DFT results

AsFeSe(0 1 0) slab (space group P2₁/c), 14.5 Å thick | HSE06 | calculated minimum direct energy gap 1.042 eV [measured: bulk AsFeSe (P21/c): band gap = 0.6 eV (Arrhenius slope of resistivity)]
AgCa₆Ga₅(0 1 0) slab (space group Cmmm), 15.3 Å thick | r2SCAN | calculated energy gap 0.00 eV
Al₁₁LaRh (space group P1̄), neutral aluminum-site vacancy (next to 8 Al and 2 Rh), 26-atom cell, chemical potentials of the pure elements | r2SCAN | formation energy 0.46 eV
Ru4Ir4Co (space group I4/mmm), (110) surface, 11.3 Å film | PBEsol | surface energy γ 3.59 J m⁻²
SrY3Zn4 (space group P4/mmm) | r2SCAN | mean density of states in a window of roughly ±0.4 eV centred on EF 0.703 states/eV per atom
AgF₆SnTl (space group P312), neutral native thallium interstitial, 27-site supercell | PBEsol | total spin moment per cell 0.998 μ_B | largest on-site spin moment 0.179 μ_B
IrRhCoNi (space group R3m) | LDA | mean density of states in a window of roughly ±0.2 eV centred on EF 1.418 states/eV per atom | mean Fermi velocity ⟨vF⟩ 2.851 10⁵ m/s | spin polarisation near the Fermi level -28.70 % | largest on-site spin moment 1.521 μ_B
InPt₈(1 0 0) slab (space group I4/mmm), 16.8 Å thick | MACE-MPA-0 (machine-learned potential) | surface energy γ 1.93 J m⁻²